[r²SCAN] tetragonal HgSr2Ba2 in No. 139: volume = 50.1 A^3/atom
[r²SCAN] zircon lutetium vanadate: volume = 12.8 A^3/atom; vs observed: volume 12.80 Å³/atom (298 K, diffraction)
[r²SCAN] tetragonal Cu2NaGe2 in No. 139: volume = 17.1 A^3/atom
[r²SCAN] NiP4 in Pc: volume = 16.2 A^3/atom
[optB86b-vdW] SrO in P63/mmc: volume = 20.2 A^3/atom; vs observed: SrO (Fm-3m): volume 17.19 Å³/atom (298 K, diffraction)
[r²SCAN+rVV10] rhombohedral CsSbB6O12 in No. 148: volume = 11.8 A^3/atom
[r²SCAN+rVV10] ScZn3 in P63/mmc: volume = 15.9 A^3/atom
[PBEsol] tetragonal PdMgCa in No. 129: volume = 22.2 A^3/atom
[PBE] rhombohedral Sc2NH in No. 166: volume = 11.8 A^3/atom
[r²SCAN] trigonal Zn2Cu3Li in No. 164: volume = 12.3 A^3/atom
[PBE] orthorhombic SnBr2Cl4 in No. 21: volume = 46.3 A^3/atom
[PBE] ZrCu2Be in Fm-3m: volume = 13.9 A^3/atom
[r²SCAN+rVV10] monoclinic BiNaO2 in No. 15: volume = 15.1 A^3/atom; vs observed: volume 15.60 Å³/atom (diffraction)
[r²SCAN+rVV10] monoclinic dipotassium disilicate in No. 15: volume = 15.9 A^3/atom; vs observed: K2Si2O5 (Cc): volume 15.15 Å³/atom (150 K, diffraction)
[r²SCAN] barite-type rubidium perchlorate: volume = 16.2 A^3/atom; vs observed: volume 16.82 Å³/atom (diffraction)
[r²SCAN+rVV10] hexagonal PtPrSb in No. 186: volume = 24.5 A^3/atom
[HSE06+D3] orthorhombic tungsten(VI) dioxydiiodide in No. 44: volume = 24.2 A^3/atom
[r²SCAN] hexagonal AlGa3Ca2 in No. 187: volume = 23.1 A^3/atom
[r²SCAN] tetragonal MgLi2SiPo4 in No. 82: volume = 33.9 A^3/atom
[r²SCAN] orthorhombic CuMnLi3As2 in No. 62: volume = 16.4 A^3/atom
[r²SCAN] tetragonal Pt5CaP in No. 123: volume = 16.1 A^3/atom
[r²SCAN] rhombohedral Ni2SrLi2P2 in No. 166: volume = 15.7 A^3/atom
[r²SCAN] orthorhombic Ir2NaB2 in No. 70: volume = 14.3 A^3/atom
[r²SCAN] InSCl in Pmmn: volume = 25.1 A^3/atom